First-principles data

r2SCAN meta-GGA run on Hf3AuGa (Pmn21) finished: largest atomic moment = 0.04 μB, magnetisation = 0.02 T, size of the spin polarisation at Fermi level = 5 %
r2SCAN meta-GGA run on Sc2Os (Fd-3m) (remark: the magnetic order is undecided) finished: largest atomic moment = 0.06 μB, magnetisation = 0.04 T, size of the spin polarisation at Fermi level = 17 %
r2SCAN+U run on CaMn2O4 (Fddd) finished: largest atomic moment = 3.30 μB, magnetisation = 0.00 T, lead of parallel spins over the best other order = -52.4 meV per magnetic atom; vs lab value: CaMn2O4 (orthorhombic, Pbcm): ordered moment 3.6 μB (for Mn, 4.2 K)
HSE06 hybrid DFT run on MnAl2Te4 (I-42m) finished: largest atomic moment = 4.51 μB, magnetisation = 0.00 T, lead of parallel spins over the best other order = -3 meV per magnetic atom
r2SCAN meta-GGA run on Y10Pt5Bi (Aea2) finished: largest atomic moment = 0.04 μB, magnetisation = 0.02 T, size of the spin polarisation at Fermi level = 3 %
r2SCAN meta-GGA run on Fe2PdPt (P4/mmm) finished: largest atomic moment = 3.29 μB, magnetisation = 1.50 T, size of the spin polarisation at Fermi level = 63 %, lead of parallel spins over the best other order = 59 meV per magnetic atom
r2SCANh run on Ag15InSn7TcSe8S16 (P1) (remark: the magnetic order is undecided) finished: largest atomic moment = 3.32 μB, magnetisation = 0.05 T
r2SCAN+rVV10 run on KPb6MoS24 (Pm) finished: largest atomic moment = 0.12 μB, magnetisation = 0.02 T, size of the spin polarisation at Fermi level = 38 %, lead of parallel spins over the best other order = 6 meV per magnetic atom
r2SCAN+U+rVV10 run on LuWO4 (P2/c) finished: largest atomic moment = 0.39 μB, magnetisation = 0.00 T, lead of parallel spins over the best other order = -2 meV per magnetic atom
r2SCAN+U+rVV10 run on NaTl23Cu7MoBr48 (P-1) (remark: the magnetic order is undecided) finished: largest atomic moment = 2.29 μB, magnetisation = 0.01 T, lead of parallel spins over the best other order = 0.0 meV per magnetic atom
r2SCAN meta-GGA run on Fe2AlB2 (P2/m) finished: largest atomic moment = 1.59 μB, magnetisation = 0.79 T, size of the spin polarisation at Fermi level = 81 %, lead of parallel spins over the best other order = 16 meV per magnetic atom; vs lab value: Fe2AlB2 (Cmmm): saturation moment per atom 0.48 μB (2 K, saturation magnetisation); Fe2AlB2 (orthorhombic Fe2AlB2 type, Cmmm): ordered moment 1 μB (powder, for Fe, magnetometry)
r2SCAN meta-GGA run on BiNb2O6 (C2/c) (remark: the magnetic order is undecided) finished: largest atomic moment = 0.23 μB, magnetisation = 0.10 T, lead of parallel spins over the best other order = 3 meV per magnetic atom